tetragonal ordered In$_{0.5}$Al$_{0.5}$N(1 1 0) (I$\bar{4}$2d, tetragonal), d$_{slab}$ = 10.0 Å by PBE0@PBE -> CBM depth below vacuum 3.74 eV
Co2AlPb2 (P-3m1) by DFT (LDA) -> incompressibility 69 GPa
orthorhombic PdAg$_{2}$O$_{2}$(0 1 0) (Immm, orthorhombic), d$_{slab}$ = 6.8 Å by MACE-MPA-0 (machine-learned potential) -> surface energy σ 0.68 J m-2
zinc-blende aluminum arsenide(1 1 0) (F$\bar{4}$3m, cubic), d$_{slab}$ = 4.1 Å by DFT (PBEsol) -> surface energy σ 0.67 J m-2
trigonal AlScYN$_{3}$(11$\bar{2}$0) (P3m1, trigonal), d$_{slab}$ = 8.0 Å by hybrid DFT (HSE06) -> CBM depth below vacuum 1.98 eV
trigonal MoWSe$_{3}$Te (P3m1, trigonal), $\mathrm{V_{Se}}^{0}$ (site 6 of 6), 36 atoms per supercell by PBE+D3(BJ) -> calculated maximum bandgap in the neighbourhood of the Fermi energy 0.405 eV, calculated E$_{gap}$ (HOMO-LUMO) 0.405 eV
monoclinic In$_{2}$AlCu$_{3}$O$_{6}$(0 1 0) (C2/m, monoclinic), d$_{slab}$ = 9.5 Å by DFT (PBE) -> VBM depth below vacuum 4.11 eV
monoclinic ordered Mg$_{0.5}$Zn$_{0.5}$O (Cm, monoclinic), $\mathrm{Mn_{Mg}}$ (site 1 of 2), 1 out of 9 by DFT (r2SCAN) (remark: doubtful: two programs disagree under PBEsol) -> energy of substitution 2.12 eV
NiCu2Al (F-43m) by DFT (r2SCAN) -> incompressibility 168 GPa
tetragonal InScYN$_{3}$(1 1 0) (I4mm, tetragonal), d$_{slab}$ = 9.4 Å by DFT (LDA) (remark: doubtful: it includes the strain energy of another functional's geometry) -> surface energy σ 1.15 J m-2
monoclinic Al$_{4}$Ga$_{2}$As$_{3}$Sb$_{3}$ (Pm, monoclinic) by PET-OMat-S (machine-learned potential) -> volume 26.8 Å^3/atom
BiSb3SeTe5 (Cm), sheet, 1 layer by hybrid DFT (HSE06) -> calculated direct band gap 1.346 eV
monoclinic ordered Si$_{0.5}$Ge$_{0.5}$(0 0 1) (C2/m, monoclinic), H-passivated thin film, t = 13.4 Å by DFT (PBEsol) -> CBM depth below vacuum 3.80 eV
rhombohedral NbTi$_{3}$CN$_{3}$ (R3m, rhombohedral), $\mathrm{Ti_{Nb}}^{0}$, pure-element reservoirs, 32-atom supercell by PET-OMAD-S (machine-learned potential) -> defect formation enthalpy ΔH$_{f}$ -1.11 eV
monoclinic SnNbS$_{2}$Se$_{2}$ (Cm, monoclinic) by r²SCAN+rVV10 -> density of states N(E) averaged over approximately E$_{F}$ ± 0.2 eV 0.387 states/eV per atom
monoclinic Al$_{2}$In$_{2}$P$_{3}$Sb (Pm, monoclinic), $\mathrm{Ge_{P}}$ (site 2 of 3), 1 out of 12 by DFT (PBE) (remark: doubtful: it includes the strain energy of another functional's geometry) -> energy of substitution 1.53 eV
rutile TiO2 (P42/mnm), P substituting for O, 1 in 16 by DFT (r2SCAN) -> a-axis lattice constant 4.810 Å, unit-cell parameter c 2.961 Å, ⟨d$_{NN}$⟩ (dopant site, 3-fold coordination) 2.389 Å, change in cell volume per atom 9.265 %
rhombohedral BiNbLi$_{2}$O$_{6}$ (R$\bar{3}$, rhombohedral) by MACE-MPA-0 (machine-learned potential) -> volume 11.9 Å^3/atom
monoclinic Zn$_{4}$SnMgO$_{6}$ (Cm, monoclinic) by hybrid DFT (HSE06) -> calculated bandgap energy 1.49 eV
monoclinic CoIrGeSi(1 0 0) (P2$_{1}$, monoclinic), d$_{slab}$ = 9.2 Å by DFT (r2SCAN) -> work function 4.63 eV
3R-Nb$_{2}$CS$_{2}$, $\mathrm{Cl_{S}}$, 1 out of 14 by DFT (LDA) -> density of states N(E) averaged over approximately E$_{F}$ ± 0.4 eV 0.307 states/eV per atom
KLuS2 (R-3m) by DFT (PBE) -> volume 25.2 Å^3/atom; vs lab value: volume = 24.61 Å³/atom (301 K, diffraction)
TiNi3-type ThPd3 (P63/mmc) by optB86b-vdW -> density of states N(E) averaged over approximately E$_{F}$ ± 0.4 eV 0.228 states/eV per atom
orthorhombic WNbCN (Pmm2, orthorhombic) by DFT (PBE) -> density of states N(E) averaged over approximately E$_{F}$ ± 0.4 eV 0.123 states/eV per atom